Calculated properties

crystal, space group, system, experiment, functional, remark, result
triclinic C8H12S4, P-1, at 0.5 GPa, -, TASK, -, computed band gap E_g 2.0 eV
TlSe-type InGaSe2, I4/mcm, +2.4% biaxial strain in the (001) plane, -, DFT-PBEsol, -, mean atomic volume 25 Å^3/atom
Na2LiWO3Br3, R3, -, -, PET-OMAD-S (machine-learned potential), without LO-TO splitting, highest phonon wavenumber at q = 0 (without LO–TO splitting) 885 cm^-1
orthorhombic intermetallic MoAu2, Cmcm, in the MoPd2 lattice, -, DFT-PBEsol, -, density of states within about 0.2 eV of the Fermi energy 0.778 states/eV per atom
cubic rubidium potassium zinc telluride (RbKZnTe), F-43m, -, -, RS-DDH, -, computed band gap E_g 2.5 eV
VSn, P213, -, -, r2SCAN+SOC, -, computed band gap E_g 0.0 eV
monoclinic niobium rhenium sulfide (Nb2ReS6), Cm, -, -, rVV10, -, density of states within about 0.2 eV of the Fermi energy 0.443 states/eV per atom; Voigt–Reuss–Hill shear modulus 32.34 GPa; modulus of elasticity (Hill average) 81.19 GPa; Poisson's ratio (Voigt–Reuss–Hill average) 0.255
V2Se, P4/nmm, "+2.4% uniaxial strain along [001], other dimensions held", -, rev-vdW-DF2, -, density of states within about 0.2 eV of the Fermi energy 0.858 states/eV per atom; strain energy 1.797 meV atom⁻¹; applied uniaxial stress (σ > 0 for tension) 1.435 GPa
trigonal Ta2Hf2S5Se3, P3m1, at 6 GPa, -, r2SCAN+D3(BJ), -, mean atomic volume 20 Å^3/atom
trigonal ordered Hg0.25Zn0.75S, P3m1, under biaxial strain of +2% in the (0001) plane, -, DFT-r2SCAN, -, strain perpendicular to the (0001) plane -1.328 %
orthorhombic calcium nitride (CaN6), Fddd, under biaxial strain of -1.2% in the (100) plane, -, SCAN, doubtful, direction-averaged hole mass m_h (harmonic mean) 4.050 m0
monoclinic yttrium niobium oxide (Y5Nb2O12), C2/m, under biaxial strain of +1% in the (001) plane, -, DFT-r2SCAN, -, density of states within about 0.4 eV of the Fermi energy 0.085 states/eV per atom; strain energy 2.269 meV atom⁻¹; mean in-plane stress (negative in compression) 2.921 GPa
tetragonal aluminum cobalt nickel carbide (AlCoNi2C), P4/mmm, -, -, DFT-PBEsol, -, magnetic moment per atom 0.1 μB per atom
trigonal Zr4S2Se5Te, P3m1, under biaxial strain of -1% in the (0001) plane, -, r2SCAN+D3(BJ), -, density of states within about 0.4 eV of the Fermi energy 0.183 states/eV per atom; strain energy 2.212 meV atom⁻¹; mean in-plane stress (negative in compression) -1.302 GPa
trigonal lanthanum bismuth selenide (La3BiSe2), P-3m1, under biaxial strain of +0.5% in the (0001) plane, -, PET-OMAD-S (machine-learned potential), -, mean atomic volume 30 Å^3/atom
vacancy-ordered double perovskite rubidium hexachlorostannate, -, in the Cs2SnCl6 lattice, "unstrained Rb2SnCl6 (Fm-3m): optical gap 4.42 eV (powder, diffuse reflectance)", HSE03, -, computed lowest direct bandgap 3.752 eV
trigonal CrNb3C2N2, P3m1, ↑↓↑↓ spin stacking of (0001) planes, -, v2-sregTM, -, magnetic moment per atom 0.0 μB per atom
GeS2, P42/nmc, at 4 GPa, GeS2 (I-42d) at ambient pressure: volume 22.88 Å³/atom (diffraction), PBEsol+D3(BJ), -, mean atomic volume 19 Å^3/atom
hexagonal NbHfCS, P63mc, -, -, MACE-MPA-0 (machine-learned potential), -, mean atomic volume 14 Å^3/atom
hexagonal strontium aluminum germanide (SrAlGe), P-6m2, -, -, rev-vdW-DF2, -, mean atomic volume 26 Å^3/atom
monoclinic V5S8 (pentavanadium octasulfide), C2/m, under biaxial strain of +0.5% in the (100) plane, "unstrained V5S8 (C2/m): ordered moment 1.5 μB (for V, neutron diffraction)", DFT-r2SCAN, -, largest atomic spin magnetic moment 1.962 Bohr magnetons; strain energy 0.407 meV atom⁻¹; mean in-plane stress (negative in compression) 0.840 GPa
tetragonal intermetallic NaAu5Zn, I-4m2, in the SrAu5Zn lattice, -, DFT-r2SCAN, -, "⟨d_NN⟩ 2.825 Å; ⟨d_NN⟩ (Na site, 12-fold coordination) 3.250 Å"
tetragonal titanium indium germanide (Ti2InGe), P4/mmm, -, -, DFT-r2SCAN, -, θ_D from elastic constants 310.2 K
orthorhombic intermetallic CaAuIn, Pnma, at 3 GPa, -, DFT-r2SCAN, -, longest In–neighbour distance in the first coordination sphere 2.855 Å; ΔV/V -4.167 %
monoclinic In3AsSb2, Cm, "ε_[010] = -0.8%, uniaxial", -, DFT-PBEsol, -, unit cell dimension a 6.576 Å; lattice constant b 5.654 Å; lattice constant c 8.421 Å; mass per unit volume 7.269 g/cc; ⟨d_NN⟩ 2.889 Å; minimum first-shell distance around In 2.809 Å
triclinic C24H12Cl4N4O2S8, P-1, at 2 GPa, -, r2SCAN+D3(BJ), -, density of states within about 0.4 eV of the Fermi energy 0.071 states/eV per atom
monoclinic Ge5Se2I6, C2/m, -, -, r2SCAN+rVV10, -, formation energy -0.4 eV per atom
trigonal Ga2Mg2Te2Se3, P-3m1, -, -, rev-vdW-DF2, -, mean atomic volume 26 Å^3/atom
cubic ordered CoSi1.5Ge0.5, Pn-3m, -, -, MS-PBEl, doubtful: it includes the strain energy of another functional's geometry, formation energy -0.3 eV per atom
monoclinic Na2CN2 (disodium cyanamide), C2/m, -, -, DFT-PBEsol, -, mean atomic volume 13 Å^3/atom
hexagonal GaNaAsH, P63mc, -, -, DFT-r2SCAN, -, elastic stiffness constant C13 17.08 GPa; elastic stiffness constant C33 43.76 GPa; elastic stiffness constant C44 21.00 GPa; Poisson's ratio (Voigt–Reuss–Hill average) 0.214; polycrystalline P-wave velocity 4.470 km/s; transverse acoustic velocity v_T in polycrystalline form 2.696 km/s
Pu, I4/mmm, -, Pu (P21/m): volume 20.03 Å³/atom (diffraction), MS1, -, mean atomic volume 19 Å^3/atom